Calculated properties

formula & symmetry & measured & functional & volume at 300 K with vibrations by PBEsol [Å³ per atom] \\
\hline
antiperovskite Tb3InN & - & volume = 22.29 Å³/atom (diffraction) & PBEsol, at 300 K with vibrations & 22.06 \\
cubic La3Po4 & No. 220 & - & PBEsol, at 300 K with vibrations & 33.84 \\
Li4ZnP2 & R-3m & - & PBEsol, at 300 K with vibrations & 14.41 \\
tetragonal ThIr2Si2 & No. 139 & - & PBEsol, at 300 K with vibrations & 16.96 \\
LuYCo4 & F-43m & - & PBEsol, at 300 K with vibrations & 14.48 \\
cubic La4Sb3 & No. 220 & volume = 32.08 Å³/atom (diffraction) & PBEsol, at 300 K with vibrations & 31.59 \\
Th2OsGe2 & C2/m & - & PBEsol, at 300 K with vibrations & 22.59 \\
Na2SrHgSb2 & P3m1 & - & PBEsol, at 300 K with vibrations & 28.00 \\
rhombohedral Rh2Te3 & No. 167 & - & PBEsol, at 300 K with vibrations & 22.64 \\
orthorhombic barium metaniobate & No. 55 & BaNb2O6 (P21/c): volume = 13.86 Å³/atom (diffraction) & PBEsol, at 300 K with vibrations & 13.81 \\
PrGaSb2 & C2221 & - & PBEsol, at 300 K with vibrations & 26.52 \\
YbAg3 & Pmmn & - & PBEsol, at 300 K with vibrations & 19.74 \\
PrPd2Hg4Tl3 & Amm2 & - & PBEsol, at 300 K with vibrations & 22.78 \\
cubic dititanium carbide & - & - & PBEsol, at 300 K with vibrations & 13.11 \\
rhombohedral Li2BiSe2Br & No. 160 & - & PBEsol, at 300 K with vibrations & 25.98 \\
tetragonal Ca2MgNi3N3 & No. 131 & - & PBEsol, at 300 K with vibrations & 13.61 \\